Crystal  Symmetry  Case  Theory  Remark  Result  experimental value
triclinic CuSeO4  P-1, no. 2  calculated at 300 K  r2SCAN  -  phonon frequency below which 50% of the heat is carried for a grain size of 100 nm 72 cm⁻¹; phonon frequency below which 90% of the heat is carried for a grain size of 100 nm 219 cm⁻¹  -
cubic AuPtV6  Pm-3, no. 200  Au-197 Mossbauer data  r2SCAN  -  gold quadrupole splitting Δ 0.00 mm/s; Vzz(Au) 0.021 ×10²¹ V/m²; asymmetry parameter η of the Au EFG tensor 0.00  -
rhombohedral SnSb2Te4  R-3m, no. 166  Sb-121 Mossbauer data  r2SCAN+rVV10  -  Sb quadrupole interaction eQV_zz 0.19 mm/s; Vzz(Sb) -0.44 ×10²¹ V/m²; asymmetry parameter η of the Sb EFG tensor 0.00  -
monoclinic TaLaBa2O6  C2/m, no. 12  antisite barium on the lanthanum sublattice, at the allowed chemical potentials that minimize its formation energy  r2SCAN with HSE06 band edges  -  formation energy (charge 0, Fermi level at VBM) 1.21 eV; formation energy (charge -1, Fermi level at VBM) 2.19 eV  -
orthorhombic PtNi14Ge  Amm2, no. 38  -  r2SCAN with spin–orbit coupling  -  magnetocrystalline anisotropy energy per unit volume 0.25 MJ/m³; MAE 0.020 meV per magnetic atom; magnetocrystalline anisotropy field μ₀H_A 0.98 T; κ (magnetic hardness) 0.87; upper limit of the energy product 84 kJ/m³  -
monoclinic CrSbS4  C2/m, no. 12  -  r2SCAN with spin–orbit coupling  -  magnetocrystalline anisotropy energy per unit volume 0.0074 MJ/m³; MAE 0.0059 meV per magnetic atom  -
hexagonal MnMgB4  P6/mmm, no. 191  -  r2SCAN with spin–orbit coupling  -  m_orb(Mn) for M ∥ c 0.004 μB; mL(Mn) with spins along the a direction -0.001 μB  -
orthorhombic SnBa2  Pnma, no. 62  p-type conduction  r2SCAN with spin–orbit coupling  The undoped crystal's own electrons and holes change the coefficient by 10 μV/K or more up to 10¹⁹ per cm³ at 600 K and up to 10²⁰ at 900 K, and the second set's often at heavier doping and lower temperature too. Those values, of which some even have their sign reversed, hang on the gap, and on giving electrons and holes the same relaxation time. r2SCAN usually makes a gap too narrow. HSE06 gives these bands a gap of 0.38 eV  (S²σ/τ)_max at T = 600 K subject to abs(S) ≥ 100 μV/K 11 ×10¹⁰ W/(m K² s)  -
C12H11Cl2N3Zn  P-1  -  r2SCAN+rVV10 shifted to the HSE06 gap  -  direct optical absorption coefficient α at λ = 589 nm 0.57 per μm; maximum theoretical PV efficiency for a 0.5-micrometer-thick absorber (direct absorption only) 13.4 %  -
Ba8Bi4OF2  I4/mmm  holes  r2SCAN with spin–orbit coupling  The undoped crystal's own electrons and holes change the coefficient by 10 μV/K or more up to 10¹⁹ per cm³ at 300 K, up to 10¹⁹ at 600 K and up to 10²⁰ at 900 K, and the second set's often at heavier doping and lower temperature too. Those values hang on the gap, and on giving electrons and holes the same relaxation time. r2SCAN usually makes a gap too narrow. HSE06 gives these bands a gap of 0.38 eV  (S²σ/τ)_max at room temperature subject to abs(S) ≥ 100 μV/K 2.9 ×10¹⁰ W/(m K² s); (S²σ/τ)_max at T = 900 K subject to abs(S) ≥ 100 μV/K 7.8 ×10¹⁰ W/(m K² s)  -
hexagonal LaHBr2  P6_3/mmc, no. 194  p-type conduction  HSE06 with spin–orbit coupling  -  absolute Seebeck coefficient S(T = 900 K) at doping level N = 1e+18 cm⁻³ 754 μV/K; absolute Seebeck coefficient S(T = 900 K) at doping level N = 1e+19 cm⁻³ 556 μV/K; absolute Seebeck coefficient S(T = 900 K) at doping level N = 1e+20 cm⁻³ 358 μV/K; absolute Seebeck coefficient S(T = 900 K) at doping level N = 1e+21 cm⁻³ 168 μV/K  -
orthorhombic ZnPtSc3  Cmcm, no. 63  -  r2SCAN  -  Vzz(Pt) -0.85 ×10²¹ V/m²; asymmetry parameter η of the Pt EFG tensor 0.60  -
triclinic C16H18N2  P-1, no. 2  -  r2SCAN+rVV10 shifted to the HSE06 gap  -  Abbe value 3.9  -
tetragonal In2CuIr2FeTi2  P-4m2, no. 115  -  r2SCAN  -  θCW 73 K; highest magnon speed 70 km/s  -
bcc Li  -  -  optB86b-vdW  -  longitudinal sound speed 5.86 km/s; transverse elastic wave velocity 2.81 km/s; Debye characteristic temperature 303 K  longitudinal speed of sound 5.48 km/s (polycrystal, 295 K, ultrasonic pulse-echo), transverse speed of sound 2820 m/s, or 2.82 km/s (β (bcc, A2)), Debye temperature 344 K (bcc)
HgGa2Se2  R-3m  -  r2SCAN with spin–orbit coupling  -  intrinsic a-axis thermopower at 600 K -1050 μV/K; Sc (undoped, 600 K) 478 μV/K  -
MgCr2B6  Immm  -  r2SCAN  -  energy above the convex hull 71 meV atom⁻¹  -
tetragonal Au6CaSi2  P4/mmm, no. 123  -  r2SCAN  -  Vzz(Si) 0.72 ×10²¹ V/m²  -
EuYb2SbBr3  P4/mmm  -  r2SCAN+U  -  θCW -16 K  -
perovskite FeYO3  -  -  r2SCAN with spin–orbit coupling  -  m_orb(Fe) for M ∥ c 0.017 μB; orbital magnetic moment of iron with spins along the b axis 0.017 μB  -
tetragonal Mn3P  I-4, no. 82  -  r2SCAN  -  ε1 at 633 nm 0.68  -
orthorhombic AgCoY  Cmcm, no. 63  -  r2SCAN with spin–orbit coupling  -  Co orbital moment for magnetization along [1 0 0] 0.058 μB  -
cubic VZrBa2S6  Fm-3m, no. 225  -  r2SCAN  -  Vzz(V) -5.97 ×10²¹ V/m²; asymmetry parameter η of the V EFG tensor 0.00; V NQCC (absolute value) 7.50 MHz; highest ν_NQR(V) 1.61 MHz  -
I4/mmm NbGa3(101) on I-42d SiO2(100)  -  -  r2SCAN+rVV10  this method failed a lab check: work of separation  work per unit area to separate the interface into two free surfaces 0.99 J/m²  -